DFT results

Task: estimate the PBE result for ordered Mo$_{5}$Ge$_{1.5}$Si$_{1.5}$ (Fmm2, orthorhombic) (-3.6% uniaxial strain along [100], other dimensions held).
Answer: mean density of states in a window of roughly ±0.4 eV centred on E$_{F}$ 0.598 states/eV per atom, energy difference ΔE with respect to the unstrained lattice 24.69 meV per atom and σ (uniaxial, tension positive) -15.41 GPa

Task: estimate the PBEsol result for RuNi3CuAl5 (P4mm).
Answer: mean density of states in a window of roughly ±0.2 eV centred on E$_{F}$ 0.329 states/eV per atom

Q: What does PBE+D3(BJ) give for ordered PtS$_{0.2}$SeTe$_{0.8}$ (P3m1, trigonal) (-3% biaxial strain in the (0001) plane, other dimensions held)?
A: The mean density of states in a window of roughly ±0.4 eV centred on E$_{F}$ is 0.337 states/eV per atom, the energy difference ΔE with respect to the unstrained lattice is 30.34 meV per atom and the mean in-plane stress σ$_{∥}$ (positive = tensile) is -8.101 GPa.

Q: What does HSE06 give for CoNiSi (cobalt nickel silicide) (F-43m, cubic)?
A: The maximum site-projected spin moment is 2.096 μB.

Task: estimate the MACE-MPA-0 (machine-learned potential) result for LaLuTa2O8 (C2).
Answer: minimum optical phonon frequency ω$_{min}$ at the Γ point (imaginary modes negative) 86.78 cm⁻¹

Q: What does PBEsol give for LiAgS (lithium silver sulfide) (F-43m, cubic) (remark: without LO-TO splitting)?
A: The maximum zone-center phonon frequency (no LO-TO splitting) is 277 cm⁻¹.

Task: estimate the PBE+U result for Mn2TiVO6 (P-1).
Answer: formation energy per atom -2.59 eV atom⁻¹

Q: What does r2SCAN give for Ga3AlSb4 (P-4m2)?
A: The formation energy per atom is -0.24 eV atom⁻¹.

Task: estimate the PBEsol result for Sr$_{2}$ZnN$_{2}$ (strontium zinc nitride) (I4/mmm, tetragonal) (-2% biaxial strain in the (100) plane) (remark: doubtful).
Answer: static relative permittivity 17.0

Q: What does r²SCAN+rVV10 give for Sr$_{2}$NiMoO$_{6}$ (strontium nickel molybdenum oxide) (Fm-3m, cubic) (at 4.5 GPa)?
A: The maximum site-projected spin moment is 1.670 μB.
In experiments on Sr2NiMoO6 (I4/m) at ambient pressure, the ordered moment is 1.88 μB (for Ni, 20 K, neutron powder diffraction).

Task: estimate the PET-OMat-S (machine-learned potential) result for Ti3Hf3Al2C4 (P-3m1).
Answer: bulk modulus B$_{0}$ 154 GPa

Task: estimate the HSE06@PBE result for Os$_{2}$P$_{2}$NCl (Pc, monoclinic).
Answer: calculated E$_{g}$ (direct) 1.146 eV

Q: What does WC give for Hg$_{3}$Zn$_{3}$S$_{5}$Se (P3m1, trigonal) (+2% biaxial strain in the (0001) plane)?
A: The atomic volume is 23.8 Å³ per atom.

Q: What does PBE+U give for BaFeInF7 (C2/c)?
A: The a-axis lattice constant is 9.845 Å, the length of lattice vector b is 9.858 Å, the c lattice constant is 7.877 Å and the β (conventional cell) is 128.2 °.

Q: What does LDA give for Ga$_{3}$PAs$_{2}$ (Imm2, orthorhombic)?
A: The formation energy per atom is -0.35 eV atom⁻¹.

Task: estimate the PBE result for Dy$_{2}$FeNi$_{2}$B$_{6}$ (dysprosium iron nickel boride) (Cmmm, orthorhombic).
Answer: a-axis lattice constant 7.735 Å, length of lattice vector b 8.682 Å and c lattice constant 3.455 Å

Task: estimate the PBEsol result for Zr2SnMoTe8 (P2/m) (remark: not the ground state; doubtful: it includes the strain energy of another functional's geometry).
Answer: formation energy per atom -0.43 eV atom⁻¹

Q: What does PBEsol give for ZnS (zinc sulfide) (P6$_{3}$mc, hexagonal)?
A: The calculated band gap is 2.10 eV.
As measured, ZnS (phase not stated) has a band gap of 3.7 eV (298 K).

Q: What does PBE give for Ni3Al4 (C2/m) (-2.4% uniaxial strain along [100], other dimensions held)?
A: The mean density of states in a window of roughly ±0.2 eV centred on E$_{F}$ is 0.484 states/eV per atom.

Task: estimate the PBEsol result for Cd$_{3}$S$_{2}$Se (P3m1, trigonal) (remark: without LO-TO splitting).
Answer: maximum zone-center phonon frequency (no LO-TO splitting) 291 cm⁻¹

Task: estimate the PBE result for Y$_{3}$SiN$_{4}$Br (P-43m, cubic) (+3% shear strain between [110] and [001]).
Answer: average nearest-neighbor distance 2.109 Å, d$_{min}$(Br–first shell) 2.615 Å and d$_{max}$ from Br to its first coordination shell 2.742 Å

Q: What does PET-OMat-S (machine-learned potential) give for ordered Ge$_{0.375}$Si$_{0.625}$ (P3m1, trigonal)?
A: The atomic volume is 21.5 Å³ per atom.

Q: What does LDA give for SiSSe (P3m1) (on the lattice of GeSSe)?
A: The orientationally averaged effective hole mass (harmonic average) is 0.460 m0.

Task: estimate the r2SCAN result for intermetallic MnFe$_{3}$ (P4/mmm, tetragonal) (remark: doubtful: the cell isn't fully relaxed).
Answer: formation energy per atom 0.19 eV atom⁻¹

Task: estimate the r²SCAN+D3(BJ) result for NbWMo$_{2}$S$_{8}$ (niobium tungsten molybdenum sulfide) (Imm2, orthorhombic) (-0.5% biaxial strain in the (010) plane).
Answer: mean density of states in a window of roughly ±0.4 eV centred on E$_{F}$ 0.213 states/eV per atom, energy difference ΔE with respect to the unstrained lattice 0.806 meV per atom and mean in-plane stress σ$_{∥}$ (positive = tensile) -1.449 GPa

Task: estimate the PET-OMat-S (machine-learned potential) result for MgCu2-type BaPd$_{2}$.
Answer: atomic volume 22.3 Å³ per atom

Q: What does PET-MAD-S 1.6+D3(BJ) (machine-learned potential) give for Sb$_{2}$Te$_{3}$ (R-3m, rhombohedral) (+2% biaxial strain in the (0001) plane, other dimensions held) (remark: without LO-TO splitting)?
A: The maximum zone-center phonon frequency (no LO-TO splitting) is 173 cm⁻¹.
As measured, unstrained Sb2Te3 (rhombohedral, R-3m) has a highest zone-centre phonon of 165 cm⁻¹ (Raman spectroscopy).

Task: estimate the PBE result for NaPt3Al (P6/mmm) (-1% uniaxial strain along [0001]) (remark: doubtful).
Answer: mean density of states in a window of roughly ±0.2 eV centred on E$_{F}$ 0.330 states/eV per atom

Q: What does PBEsol give for SrZrO$_{3}$ (strontium zirconium oxide) (Pm-3m, cubic) (at 20 GPa)?
A: The minimum optical phonon frequency ω$_{min}$ at the Γ point (imaginary modes negative) is -105.5 cm⁻¹.

Q: What does r²SCAN+rVV10 give for 1T-NiTe2 (P-3m1)?
A: The atomic volume is 22.7 Å³ per atom.
Measurements on it find a volume of 22.94 Å³/atom (diffraction).

Q: What does LDA give for SnC$_{2}$O$_{6}$ (C222, orthorhombic)?
A: The atomic volume is 10.0 Å³ per atom.

Q: What does PBE give for Fe3Co2Pt (P-3m1)?
A: The magnetic moment per atom is 2.11 Bohr magnetons per atom.